{"compound": "NiPS3", "space_group": "No. 12", "method": "PBE+D3(BJ)", "theoretical minimum vertical band gap [eV]": 0.736, "measured": "band gap = 1.6 eV (monoclinic, approximate)"}
{"compound": "TiNbCo6", "space_group": "P4/mmm", "method": "WC", "density of states within about 0.2 eV of the Fermi energy [states/eV per atom]": 1.122}
{"compound": "ordered InP0.375As0.25Sb0.375", "space_group": "No. 6", "system": "+3% (100) biaxial strain", "method": "PBEsol", "atomic volume [Å³/atom]": 30.6}
{"compound": "C11b TaNi2", "system": "+0.75% (100) biaxial strain", "method": "EAM (force field)", "atomic volume [Å³/atom]": 12.7, "measured": "unstrained TaNi2 (I4/mmm): volume = 13.23 Å³/atom (diffraction)"}
{"compound": "BiSbSe3", "space_group": "No. 9", "method": "WC", "lowest optical phonon frequency at Γ (imaginary shown as negative) [cm^-1]": 36.22}
{"compound": "CuSe2NbO7", "space_group": "No. 63", "method": "LDA", "remark": "doubtful", "average electron effective mass [m_0]": 1.12}
{"compound": "Ti4AlC2Sn", "space_group": "No. 187", "system": "+2.25% shear, axes [11-20] and [0001]", "method": "PBEsol", "density of states within about 0.2 eV of the Fermi energy [states/eV per atom]": 0.353, "strain energy Es [meV per atom]": 2.482, "shearing stress (τ) [GPa]": 2.501}
{"compound": "rock salt BaTe", "system": "uniaxially strained by -1.2% along [001]", "method": "PBEsol0", "theoretical minimum vertical band gap [eV]": 3.318}
{"compound": "Mn6AuAlC2", "space_group": "No. 123", "method": "MACE-MPA-0 (machine-learned potential)", "Voigt–Reuss–Hill shear modulus [GPa]": 86.31, "Hill-averaged Young's modulus [GPa]": 217.6, "c11 [GPa]": 274.1, "c12 [GPa]": 93.14, "c13 [GPa]": 91.57, "c33 [GPa]": 262.9}
{"compound": "Li7Au2N3", "space_group": "R-3m", "method": "MACE-MPA-0+D3(BJ) (machine-learned potential)", "Voigt–Reuss–Hill shear modulus [GPa]": 45.91, "Hill-averaged Young's modulus [GPa]": 116.4, "c11 [GPa]": 141.7, "c12 [GPa]": 37.88, "c13 [GPa]": 36.23, "c33 [GPa]": 277.8}
{"compound": "CsCdI2Br", "space_group": "No. 5", "method": "PBEsol", "formation energy [eV atom⁻¹]": -1.19}
{"compound": "ordered Mg0.375Zn0.625O", "space_group": "No. 6", "method": "PBE", "hole effective mass (harmonic mean over directions) [m_0]": 0.831}
{"compound": "In2O", "space_group": "Pn-3m", "method": "r2SCAN", "atomic volume [Å³/atom]": 21.3}
{"compound": "Ta4Fe2C", "space_group": "No. 227", "method": "PBE", "formation energy [eV atom⁻¹]": -0.36}
{"compound": "PdAuCu2Sn2", "space_group": "No. 65", "method": "PBE", "density [g/cm3]": 10.30, "mean nearest-neighbour distance [Å]": 2.692, "unit-cell parameter a [Å]": 5.661, "b lattice parameter [Å]": 13.33, "c [Å]": 5.709}
{"compound": "KSbF6", "space_group": "P42/mcm", "system": "at 2.5 GPa", "method": "WC", "theoretical band gap Eg [eV]": 4.50}
{"compound": "Ga2InAlP4", "space_group": "P3m1", "method": "PBEsol", "density [g/cm3]": 3.918, "mean nearest-neighbour distance [Å]": 2.382, "unit-cell parameter a [Å]": 3.915, "c [Å]": 12.93, "P-site bond length averaged over the 4 nearest neighbours [Å]": 2.408}
{"compound": "Sb2S3", "system": "sheet, +2% biaxial strain in its plane", "method": "PET-OMAD-S+D3(BJ) (machine-learned potential)", "strain energy Es [meV per atom]": 4.341, "average in-plane stress (tensile positive) [N/m]": 1.302}
{"compound": "NiPdGe2Co4O8", "space_group": "C2/m", "method": "MACE-MPA-0 (machine-learned potential)", "lowest optical phonon frequency at Γ (imaginary shown as negative) [cm^-1]": -113.6}
{"compound": "macedonite (PbTiO3)", "method": "PBEsol", "unit-cell parameter a [Å]": 3.874, "c [Å]": 4.197, "density [g/cm3]": 7.989, "mean nearest-neighbour distance [Å]": 1.998, "shortest Pb nearest-neighbour distance [Å]": 2.507, "longest Pb–neighbour distance in the first coordination sphere [Å]": 2.782, "measured": "a = 3.9, c = 4.14 Å (tetragonal perovskite (E2_1)), density = 7.82 g/cm³ (macedonite, tetragonal perovskite)"}
{"compound": "ZrMo3Fe3Ge6", "space_group": "No. 35", "method": "PET-OMat-S (machine-learned potential)", "remark": "not the ground state", "Voigt–Reuss–Hill shear modulus [GPa]": 84.20, "Hill-averaged Young's modulus [GPa]": 214.5, "VRH Poisson's ratio": 0.274, "polycrystalline longitudinal sound velocity [km/s]": 5.779, "polycrystalline shear wave velocity [km/s]": 3.226, "θD from the mean sound velocity [K]": 428.8}
{"compound": "Ba2TiSnO6", "space_group": "No. 123", "system": "-1% (001) biaxial strain", "method": "CHGNet 0.3.0 (machine-learned potential)", "atomic volume [Å³/atom]": 13.8}
{"compound": "In3B2As5", "space_group": "No. 160", "method": "PET-OMat-S (machine-learned potential)", "lowest optical phonon frequency at Γ (imaginary shown as negative) [cm^-1]": 28.93}
{"compound": "InTe", "space_group": "No. 12", "method": "PBE+D3(BJ)", "Voigt–Reuss–Hill shear modulus [GPa]": 17.03, "Hill-averaged Young's modulus [GPa]": 43.12, "VRH Poisson's ratio": 0.266}